First-principles data

formula; space group; system; theory; remark; result; lab value
PbAgCa2; Amm2, No. 38; -; PET-MAD-S 1.6 (machine-learned potential); without LO-TO splitting; highest Γ-point phonon frequency 179 cm⁻¹; -
PtCs2C2; P-3m1, No. 164; -; r2SCAN meta-GGA; -; atomic volume 29.4 Å³/atom; volume 28.71 Å³/atom (diffraction)
Mn3LiKO6; C2, No. 5; at 12 GPa; PBE+U; -; total magnetic moment per atom 0.27 Bohr magnetons per atom; -
NbWSe4; P-6m2, No. 187; -; rev-vdW-DF2; -; "crystal density 7.724 g/cm^3; avg. NN distance r_NN 2.576 Å; lattice parameter a 3.373 Å; cell parameter along the c axis 12.93 Å; mean Nb-site bond distance (CN = 6) 2.592 Å"; -
hexagonal NiTe; -; -0.5% biaxial strain in the (0001) plane; GGA-PBEsol; -; lowest q = 0 optical phonon frequency ν_opt (minus sign if imaginary) 105.0 cm⁻¹; -
YInGaAs3; C2/m; -; PET-OMat-S (machine-learned potential); -; atomic volume 23.1 Å³/atom; -
Al2GaAs2Sb; Imm2, No. 44; -; vdW-DF-cx; doubtful: it includes the strain energy of another functional's geometry; formation energy per atom -0.30 eV atom⁻¹; -
Zn5CoO6; P3m1, No. 156; +1% biaxial strain in the (0001) plane; GGA-PBEsol; -; total magnetic moment per atom 0.25 Bohr magnetons per atom; -